{"formula": "V5Se2S2", "sg": "C2/m", "case": "(001)-plane biaxial strain: +3.6%", "xc": "r2SCAN meta-GGA", "volume [Å³/atom]": 16}
{"formula": "zinc metastannate", "sg": "R-3c", "xc": "PBE0", "calculated band gap [eV]": 3.8, "measured": "ZnSnO3 (R-3): optical gap 3.7 eV (at an unstated temperature, by optical absorption)"}